BaCu2F7 (Imma) | r²SCAN | net moment: 0.01 μB/atom
FeH2B2O5 (Cm) | PBEsol+U+V (U and V by linear response) | largest moment of an atom by PBEsol+U+V: 3.44 μB
CaB4O7 (Pmn21) | r²SCAN | electronic permittivity by r2SCAN: 3.02
MgMnNi2 (Fm-3m), double counting: fixed, kelvin: 600 | PBEsol+DMFT at 600 K with a fixed double counting, paramagnetic | paramagnet's gap by DMFT: 0.0 eV | paramagnet's largest lasting local moment along one axis by DMFT: 3.5 μB | largest instantaneous local moment along one axis by DMFT: 3.69 μB
vanadyl molybdate (VMoO5) (P4/n), double counting: following, kelvin: 600 | PBEsol+DMFT at 600 K, paramagnetic | paramagnet's gap by DMFT: 0.7 eV | paramagnet's largest lasting local moment along one axis by DMFT: 0.9 μB | largest instantaneous local moment along one axis by DMFT: 1.61 μB; vs measured: VMoO5 (P4/n): band gap = 1.6 eV (photoacoustic spectroscopy)
LuY2O3Cl3 (P4/nmm) | r2SCAN+D4 | calculated band gap: 5.57 eV
Co3Be4As (R-3m) | r²SCAN | energy of formation: -0.07 eV/atom
Ga5As3Te3 (P31m) | GGA-PBE | net moment: 0.00 μB/atom
TlAuF4 (I4/mcm) | r²SCAN | volume: 18.4 Å³/atom
LuYH4 (P4/mmm) | r²SCAN | calculated band gap: 0.00 eV
La3CrAs5 (P63/mcm) | r2SCAN+rVV10 | density: 6.82 g/cm³ | energy above competing phases: 61 meV/atom | cohesive energy: 4.79 eV/atom | states at Fermi level: 0.28 per eV per atom
YFe4Si4 (P4/nmm), spin polarisation off | r²SCAN | bulk modulus: 189 GPa
Rh3Pt6B (R3m) | r²SCAN | volume: 14.0 Å³/atom
Ba2Mn3FeGe4 (P4_2/nnm) | r²SCAN | net moment: 0.00 μB/atom
lithium tetrathioantimonate (Li3SbS4) (P-43m) | HSE | calculated least direct gap: 4.00 eV | density: 1.94 g/cm³ | energy above competing phases: 79 meV/atom
BaMnZnP2 (I-4m2) | r²SCAN | energy of formation: -0.93 eV/atom